ordered CdS0.5Se0.5 (P3m1), under uniaxial strain of +1.5% in the [0001] direction, other dimensions fixed by DFT (PBE) => lowest optical phonon at the zone centre (negative if imaginary) 37.68 cm⁻¹
Ag2AuNbO4 (P-6m2) by MACE-MPA-0 (machine-learned potential) (remark: without LO-TO splitting) => highest zone-center phonon 720 cm⁻¹
Hf2TiNb2N5 (I4mm) by PET-OMAD-S (machine-learned potential) => volume 11 Å³ per atom
In3GaN4 (Cm), -2.4% biaxial strain in the (100) plane by rev-vdW-DF2 => calculated band gap 0.0 eV
chalcopyrite CuInSe2 (I-42d), +1% (001) biaxial strain by PET-OMat-S (machine-learned potential) => energy relative to the unstrained cell 0.829 meV/atom, mean in-plane stress, positive in tension 0.521 GPa
ordered Ge0.75Si0.25 (P63mc), -1.6% (0001) biaxial strain by GFN1-xTB (tight binding) (remark: doubtful: the gap is so narrow that the bands may be crossed or inverted) => calculated smallest direct gap 0.481 eV
ZnSiN2 (R3m) by DFT-LDA => lowest optical phonon at the zone centre (negative if imaginary) 167.9 cm⁻¹
PtAuSn2 (P-3m1) by BLYP => formation energy -0.3 eV per atom
La2NiTiO6 (P4/mmm) by DFT (PBEsol) => formation energy -2.9 eV per atom
BeGa2O4 (P21/m), +3.6% (001) biaxial strain by DFT (PBE) (remark: without LO-TO splitting) => highest zone-center phonon 797 cm⁻¹
SnGe5N8 (Pm) by DFT (PBEsol) => calculated smallest direct gap 1.566 eV
Zr4Co7Ge6 (Im-3m), +0.5% strain applied along the [001] axis by revPBE => density of states within about 0.4 eV of the Fermi level 0.553 states/eV per atom, energy relative to the unstrained cell 0.238 meV/atom, uniaxial stress, positive in tension 1.047 GPa
Au (Im-3m) by revPBE => density of states within about 0.2 eV of the Fermi level 0.298 states/eV per atom, mean Fermi velocity 13.58 10⁵ m/s
KLaZr2O6 (I-42m), P = 4.5 GPa by HSE06 hybrid DFT => calculated band gap 5.6 eV
InAs (Fm-3m), on the lattice of InSb by DFT (PBEsol) => density of states within about 0.2 eV of the Fermi level 0.751 states/eV per atom, mean Fermi velocity 7.252 10⁵ m/s
anatase TiO2 (I41/amd), -2% biaxial strain in the (100) plane by GFN1-xTB (tight binding) => lowest optical phonon at the zone centre (negative if imaginary) -42.56 cm⁻¹
Rb2K4Mn2O5 (P42/mnm) by PBE+U => formation energy -1.5 eV per atom
ordered W0.5Mo0.5O3 (Cmm2) by DFT (PBEsol) (remark: doubtful) => electron effective mass 0.40 electron masses
AgCuPdBi (F-43m) by DFT (PBEsol) => volume 17 Å³ per atom
ordered In0.5Ga0.5S (R3m) by PBE+D3(BJ) => formation energy -0.6 eV per atom
As4O3S3 (C2) by MACE-MPA-0+D3(BJ) (machine-learned potential) => shear modulus (Hill average) 9.50 GPa, Young's modulus (Hill average) 24.88 GPa, Poisson's ratio (Hill average) 0.310
Al2PBr (R3m), lattice parameters set to Ga2PBr values by r2SCAN meta-GGA => calculated band gap 0.9 eV
LaYP2 (P4/mmm) by DFT (PBEsol) => volume 24 Å³ per atom
Na2MoO4 (Fd-3m), -1% uniaxial strain along [001] by r2SCAN meta-GGA (remark: without LO-TO splitting) => highest zone-center phonon 912 cm⁻¹; vs expt.: unstrained Na2MoO4 (cubic spinel, Fd-3m): highest zone-centre phonon = 888 cm⁻¹ (powder, 300 K, Raman spectroscopy)
NbSiO4 (Cmmm), P = 6 GPa by DFT (PBE) => density of states within about 0.2 eV of the Fermi level 0.202 states/eV per atom
ZnTiFeO4 (P4122) by r2SCAN meta-GGA => magnetic moment 0.0 μB per atom
Rh5PtB6 (R32) by MACE-MPA-0 (machine-learned potential) => lowest optical phonon at the zone centre (negative if imaginary) 88.75 cm⁻¹
V5MoN6 (P-6m2) by PET-OMat-S (machine-learned potential) => formation energy -1.1 eV per atom
ordered PtS0.5Se1.5, ultrathin sheet, lattice parameters set to Ge2SSe3 values by DFT (PBEsol) (remark: doubtful) => electron affinity 4.2 eV
MnFe4Ni11 (Cm) by MEAM (force field) => bulk modulus 178 GPa
BaFBr (P4/nmm), on the lattice of BaFCl by DFT (PBEsol) => calculated band gap 4.5 eV; vs expt.: unstrained BaFBr (P4/nmm): optical gap = 7.6 eV (excitation spectrum threshold)
berlinite (AlPO4) (P3121), -1.6% (0001) biaxial strain by CHGNet 0.3.0+D3(BJ) (machine-learned potential) => volume 12 Å³ per atom; vs expt.: unstrained AlPO4 (P3121): volume = 12.89 Å³/atom (diffraction)